Crystal, Space group, System, measured, Method, Remark, Result
triclinic Al3Ga5O12, No. 1, -, -, MACE-MPA-0 (machine-learned potential), -, energy of formation -2.36 eV per atom
SbNbC2, P63mc, -, -, PBE+D3(BJ), -, energy of formation 0.73 eV per atom
rock-salt CrN, Fm-3m, -, -, GGA-PBEsol, not the ground state, net moment 0.97 μB per atom
hexagonal CaY2SnS6, No. 187, -, -, GGA-PBE, -, density 3.367 g/cm³; mean distance to the nearest neighbour 2.603 Å; lattice constant a 4.518 Å; lattice constant c 14.75 Å; mean distance from the Ca site to its 5 nearest neighbours 2.662 Å
trigonal Sr2PbMgNb2O9, No. 164, -, -, GGA-PBE, -, lattice constant a 5.723 Å; lattice constant c 7.008 Å; density 6.153 g/cm³; mean distance to the nearest neighbour 2.148 Å; shortest distance from Mg to its first shell of neighbours 2.068 Å; longest distance from Mg to its first shell of neighbours 2.068 Å
MoVTe2Se2, P3m1, "+1.5% biaxial strain in the (0001) plane, other dimensions held", -, rev-vdW-DF2, -, net moment 0.13 μB per atom
L12 Ni3Fe, -, +3% biaxial strain in the (001) plane, "unstrained Ni3Fe (Cu3Au type, Pm-3m): ordered moment = 2.99 μB (for Fe, ordered state)", GGA-PBEsol, -, "density of states within about 0.2 eV of the Fermi level 0.782 states/eV per atom; spin polarisation near the Fermi level -60.20 %; largest spin moment on one atom 2.862 μB; energy relative to the unstrained cell 14.60 meV/atom; mean in-plane stress, positive in tension 6.866 GPa"
orthorhombic Ti2PdAu, No. 25, +1.5% uniaxial strain along [001], -, EAM (force field), -, "energy relative to the unstrained cell 1.016 meV/atom; uniaxial stress, positive in tension 1.248 GPa"
tetragonal Sr2RuTaO6, No. 123, +1.6% biaxial strain in the (001) plane, -, SevenNet-0 (machine-learned potential), -, volume 13.4 Å³ per atom
Li2Sc2SiGe3O12, P1, -, -, GGA-PBE, doubtful, hole mass (harmonic mean over directions) 2.646 m_e
zinc-blende AlAs, F-43m, -3% biaxial strain in the (001) plane, "unstrained AlAs (cubic, F-43m): density = 3.76 g/cm³ (300 K)", GGA-PBE, -, density 3.717 g/cm³; mean distance to the nearest neighbour 2.456 Å; shortest distance from As to its first shell of neighbours 2.456 Å; longest distance from As to its first shell of neighbours 2.456 Å; strain normal to the (001) plane 2.758 %
rock salt cerium monotelluride, -, -, ordered moment = 0.3 μB (for Ce), HSEsol, -, largest spin moment on one atom 0.979 μB
tetragonal Ga5PSb4, No. 123, -, -, LDA, doubtful, density of states within about 0.2 eV of the Fermi level 0.460 states/eV per atom
monoclinic SnGe4Si7, No. 8, +0.75% uniaxial strain along [010], -, r²SCAN, -, lattice constant a 20.55 Å; lattice constant b 3.990 Å; lattice constant c 6.858 Å; density 3.792 g/cm³; mean distance to the nearest neighbour 2.392 Å; shortest distance from Si to its first shell of neighbours 2.335 Å
monoclinic Sr2ZrHfO6, No. 8, -, -, SevenNet-l3i5 (machine-learned potential), doubtful, volume 14.5 Å³ per atom
trigonal Ga5Sc3N8, No. 156, -, -, GGA-PBE, -, elastic Debye temperature 526.4 K
Si4C3Ge, P3m1, -, -, rev-vdW-DF2, -, energy of formation 0.03 eV per atom
RuCo4Si10, Immm, -1.5% biaxial strain in the (001) plane, -, r²SCAN, -, density of states within about 0.4 eV of the Fermi level 0.384 states/eV per atom
monoclinic Pb3Ge5, No. 6, on the lattice of Sn3Ge5, -, GGA-PBEsol, -, density of states within about 0.4 eV of the Fermi level 0.407 states/eV per atom
tetragonal Yb2SO, No. 123, +2% biaxial strain in the (001) plane, -, r2SCAN0, -, computed band gap 1.38 eV
rhombohedral Al2SeS, No. 160, -, -, PBE+D3(BJ), -, hole mass (harmonic mean over directions) 0.512 m_e
tetragonal ScIrSi3, No. 107, -, -, GGA-PBEsol, -, "elastic constant C33 258.7 GPa; elastic constant C44 40.63 GPa; Drude plasma energy (mean over directions) 3.892 eV; Drude plasma energy (in the basal plane) 4.032 eV; Drude plasma energy (along c) 3.597 eV; resistivity times mean free path, ρλ (mean over directions) 19.34 10⁻¹⁶ Ω m²"
tetragonal Pb5S3Te2, No. 119, -, -, PET-OMat-S (machine-learned potential), without LO-TO splitting, top optical phonon 209 cm⁻¹
tetragonal Ge2SiN4, No. 122, -, -, optB86b-vdW, -, mean electron mass 0.29 electron masses
monoclinic Hf2ZrSnS8, No. 10, -, -, MACE-MPA-0+D3(BJ) (machine-learned potential), -, volume 22.0 Å³ per atom
CuScO2, P4/mmm, -, "CuScO2 (P63/mmc): volume = 12.74 Å³/atom (290 K, diffraction)", LDA, -, volume 9.9 Å³ per atom
tetragonal GeSi2, No. 119, -1% uniaxial strain along [001], -, GW (G0W0@PBE), -, computed smallest direct gap 0.946 eV
cubic Ba2YNbO6 (barium yttrium niobate), No. 225, -, "band gap = 3.8 eV (powder, diffuse reflectance)", HSE06@PBE, -, computed band gap 4.91 eV
tetragonal ZnHgTe2, No. 115, -, -, GGA-PBEsol, -, lattice constant a 4.431 Å; lattice constant c 6.311 Å; density 6.984 g/cm³; mean distance to the nearest neighbour 2.682 Å
trigonal Cd2SeTe, No. 156, -1.5% biaxial strain in the (0001) plane, -, PET-OMat-S (machine-learned potential), without LO-TO splitting, top optical phonon 165 cm⁻¹
orthorhombic Zr2TiN3, No. 71, -, -, SevenNet-l3i5 (machine-learned potential), -, energy of formation -1.68 eV per atom
trigonal Cd2SSe, No. 156, -, -, TPSS, -, computed band gap 0.90 eV